Computed values

Within vdW-DF2, IrS2 [Pnma] is found to have a mean atomic volume of 18.8 A^3/atom. Experimentally, it has a volume of 16.54 Å³/atom (diffraction).
scheelite lutetium lithium fluoride was studied in SCAN, where its mean atomic volume equals 11.4 A^3/atom.
Within r²SCAN0, post-perovskite calcium iridate is found to have a mean atomic volume of 11.1 A^3/atom. When it is measured, the volume is 11.30 Å³/atom (100 K, diffraction).
CsAg5Te3 [P42/mnm] was studied in optB86b-vdW, where its mean atomic volume equals 27.0 A^3/atom. Experimentally, CsAg5Te3 (P42/mnm) has a volume of 27.51 Å³/atom (diffraction).
Within vdW-DF-cx, SrB6 [Pm-3m] is found to have a mean atomic volume of 10.5 A^3/atom.
cubic praseodymium dihydride was studied in PBE+D3, where its mean atomic volume equals 13.9 A^3/atom. As measured, it has a volume of 13.80 Å³/atom (diffraction).
Within RPBE, europium(III) vanadate (EuVO₄) [I4₁/amd] is found to have a mean atomic volume of 14.9 A^3/atom.
Within revTPSS, MgCr2O4 [Fd-3m] is found to have a mean atomic volume of 10.4 A^3/atom. In the lab, it shows a volume of 10.33 Å³/atom (diffraction).
Within HSEsol, spinel zinc thiochromite is found to have a mean atomic volume of 17.4 A^3/atom. In the lab, it shows a volume of 17.78 Å³/atom (diffraction).
rhombohedral tetracesium lead hexabromide was studied in optB86b-vdW, where its mean atomic volume equals 41.8 A^3/atom. Experimentally, it has a volume of 42.84 Å³/atom (diffraction).
rutile FeF2 [P42/mnm] was studied in r²SCAN+rVV10, where its mean atomic volume equals 11.9 A^3/atom. In the lab, it shows a volume of 12.16 Å³/atom (diffraction).
Within BLYP, BaMn₂Sb₂ [I4/mmm] is found to have a mean atomic volume of 29.2 A^3/atom.
PtHg [P4/mmm] was studied in BLYP, where its mean atomic volume equals 19.5 A^3/atom. In experiments on it, the volume is 16.88 Å³/atom (diffraction).
Cu2NiSn [Fm-3m] was studied in vdW-DF2, where its mean atomic volume equals 15.6 A^3/atom. As measured, it has a volume of 13.26 Å³/atom (diffraction).
Within PBE+D3, NaCeP2Se6 [P21/c] is found to have a mean atomic volume of 24.5 A^3/atom. Experimentally, NaCeP2Se6 (P21/c) has a volume of 25.52 Å³/atom (293 K, diffraction).
C15 CePt₂ was studied in B3LYP, where its mean atomic volume equals 20.6 A^3/atom.
Within LAK, europium diselenide (EuSe₂) [I4/mcm] is found to have a mean atomic volume of 27.6 A^3/atom.
Ba4Cu3Ge20 [Pm-3n] was studied in DFT-PBE, where its mean atomic volume equals 23.4 A^3/atom. As measured, Ba4Cu3Ge20 (Pm-3n) has a volume of 22.53 Å³/atom (diffraction).
Within SCAN, holmium vanadate (HoVO₄) [I4₁/amd] is found to have a mean atomic volume of 13.0 A^3/atom. As measured, it has a volume of 13.30 Å³/atom (diffraction).
Ba₅(BO₃)₃F [Pnma] was studied in vdW-DF2, where its mean atomic volume equals 17.3 A^3/atom. Measurements on it find a volume of 16.12 Å³/atom (293 K, diffraction).
Within r²SCAN+D3, hexagonal erbium disilicide is found to have a mean atomic volume of 18.2 A^3/atom.
Within MS2, Na₂In₂SiS₆ [Cc] is found to have a mean atomic volume of 25.2 A^3/atom. Measurements on it find a volume of 24.43 Å³/atom (293 K, diffraction).
Within rev-vdW-DF2, elemental barium-I is found to have a mean atomic volume of 59.2 A^3/atom. As measured, it has a volume of 63.44 Å³/atom (300 K, diffraction).
Within vdW-DF3-opt2, antifluorite dilithium sulfide [Fm-3m] is found to have a mean atomic volume of 15.1 A^3/atom. Experimentally, it has a volume of 15.62 Å³/atom (diffraction).